Compound & Symmetry & System & experiment & Theory & Remark & Result \\
\hline
tetragonal Al5 Pt4 Rh1 & No. 83 & (101) surface plane, t$_{film}$ = 5.6 Å & - & HISS & doubtful: it includes the strain energy of another functional's geometry & surface energy 1.7 J/m² \\
orthorhombic C3 Ge3 Si2 & No. 42 & neutral silicon vacancy, 64-atom simulation cell, with respect to the elemental phases & - & WC & doubtful: it includes the strain energy of another functional's geometry & defect formation energy 2.5 eV \\
monoclinic Ga1 O4 Sb1 & No. 12 & - & - & DFT-HSE06 & - & mean distance from Ga to its 6 nearest neighbours 2.012 Å \\
rhombohedral Co2 Y1 Zn1 & No. 160 & (11$\bar{2}$0) surface plane, t$_{film}$ = 6.0 Å & - & DFT-HSE06 & - & density of states within about 0.2 eV of the Fermi level 0.351 states/eV per atom; spin polarisation near the Fermi level 14.31 %; largest spin moment on one atom 2.034 μB \\
Ta2SiGe3 & Amm2 & - & - & DFT-HSE06 & - & energy of formation -0.3 eV per atom \\
rhombohedral As1 B5 P2 Sb2 & No. 160 & tin on the antimony site (site 2 of 2), 1 in every 6 substituted & - & DFT-HSE06 & - & calculated gap between filled and empty levels 0.000 eV \\
trigonal C5 Nb2 Si2 Zr1 & No. 156 & aluminum on the silicon site (site 2 of 2), 1 in every 8 substituted & - & r2SCAN+SOC & - & density of states within about 0.4 eV of the Fermi level 0.225 states/eV per atom \\
monoclinic As4 Ca3 In2 & No. 12 & - & - & MS1 & - & calculated band gap 0.7 eV \\
rhombohedral Ni1 Pd2 Sc4 Zn1 & No. 166 & (11$\bar{2}$0) surface plane, t$_{film}$ = 11.5 Å & - & optPBE-vdW & doubtful: it includes the strain energy of another functional's geometry & surface energy 1.3 J/m² \\
trigonal Ag2 F8 Ti1 & No. 164 & - & - & SevenNet-0 (machine-learned potential) & - & elastic constant C11 50.89 GPa; elastic constant C12 79.53 GPa; elastic constant C13 29.97 GPa; elastic constant C33 147.8 GPa; elastic constant C44 5.40 GPa \\
trigonal Al6 Au3 Co1 & No. 156 & cadmium on the gold site (next to 7 Al), 1 in every 12 substituted & - & BEEF-vdW & - & substitution energy 1.9 eV \\
geikielite (MgTiO$_{3}$) & No. 148 & iridium on the titanium site, 1 in every 8 substituted & - & DFT-r2SCAN & - & lattice constant a 5.059 Å; lattice constant c 13.91 Å; mean distance from the doped site to its 6 nearest neighbours 2.028 Å; change in volume per atom 0.533 % \\
GdFeO3-type LaTiO$_{3}$ & - & selenium on the oxygen site (4-fold site), 1 in every 24 substituted & - & DFT-PBEsol & - & substitution energy 5.4 eV \\
triclinic Al2 Ga5 Sb7 & No. 1 & neutral antimony vacancy (site 3 of 4), 28-atom simulation cell, with respect to the elemental phases & - & DFT-HSE06 & doubtful: it includes the strain energy of another functional's geometry & defect formation energy 3.7 eV \\
tetragonal Mo2 Nb1 Ta3 & No. 123 & neutral molybdenum vacancy, 24-atom simulation cell, with respect to the elemental phases & - & DFT-r2SCAN & - & defect formation energy 3.4 eV \\
rhombohedral Ga3 In1 O8 Sr2 & No. 166 & - & - & DFT-r2SCAN & - & mean electron mass 0.30 electron masses \\
cubic Au1 Sb1 & No. 225 & (110) surface plane, t$_{film}$ = 8.0 Å & - & BEEF-vdW & - & surface energy 0.5 J/m² \\
tetragonal Al3 Cu1 Ni2 & No. 123 & manganese on the copper site, 1 in every 4 substituted & - & BLYP & doubtful: it includes the strain energy of another functional's geometry & substitution energy -0.2 eV \\
monoclinic O4 V1 Zr1 & No. 12 & neutral interstitial argon, 36-atom simulation cell, with respect to the elemental phases & - & r2SCAN+rVV10 & doubtful: it includes the strain energy of another functional's geometry & defect formation energy 0.9 eV \\
tetragonal Al2 Nb1 Ti1 & No. 123 & hafnium on the niobium site, 1 in every 8 substituted & - & AM05 & - & density of states within about 0.4 eV of the Fermi level 0.652 states/eV per atom \\
TiMoN & I41md & (110) surface, 7.4 Å film & - & r2SCAN+rVV10 & doubtful: it includes the strain energy of another functional's geometry & surface energy 3.2 J/m² \\
orthorhombic Ca1 Fe3 O5 & No. 63 & - & ordered moment = 4.124 μB (for Fe, 5 K, neutron powder diffraction) & DFT-r2SCAN & - & density of states within about 0.4 eV of the Fermi level 0.299 states/eV per atom; spin polarisation near the Fermi level -98.59 %; largest spin moment on one atom 4.013 μB \\
γ-TiCu & P4/nmm & Li substituting for Cu, 25% Li & - & DFT-r2SCAN & - & density of states within about 0.4 eV of the Fermi level 0.593 states/eV per atom \\
trigonal Cl2 P1 Rh1 & No. 156 & - & - & HSE06+D3 & - & lattice constant a 3.465 Å; lattice constant c 7.701 Å; density 4.247 g/cm³; mean distance to the nearest neighbour 2.195 Å; mean spacing of the layers 7.701 Å \\
tetragonal Ca1 Ni1 Rh1 Si2 & No. 119 & - & - & MACE-MPA-0 (machine-learned potential) & - & volume 16 Å³ per atom \\
orthorhombic Cu1 V3 & No. 65 & (010) surface plane, t$_{film}$ = 9.7 Å & - & vdW-DF-C09 & - & work function 4.2 eV \\
Sc10Ga3Bi3 & P-62m & neutral Bi-on-Ga antisite, 32-atom cell, from the pure elements & - & DFT-HSE06 & doubtful: it includes the strain energy of another functional's geometry & defect formation energy -0.2 eV \\
trigonal Mg1 S3 Se1 Zn3 & No. 156 & (11$\bar{2}$0) surface plane, t$_{film}$ = 5.8 Å & - & MS1 & - & ionization potential 6.1 eV \\
rhombohedral Al1 Ga2 O6 Sc1 & No. 146 & - & - & DFT-r2SCAN & - & mean electron mass 0.39 electron masses \\
rhombohedral Hg1 S2 Te3 Zn4 & No. 160 & - & - & DFT-PBEsol & - & calculated band gap 0.0 eV \\
SrVSi2O7 & Cmcm & - & - & DFT-r2SCAN & - & largest spin moment on one atom 0.782 μB \\
monoclinic Pt1 Se10 Sn2 V2 & No. 8 & 2D slab, 1L & - & DFT-HSE06 & not the ground state & largest spin moment on one atom 1.839 μB \\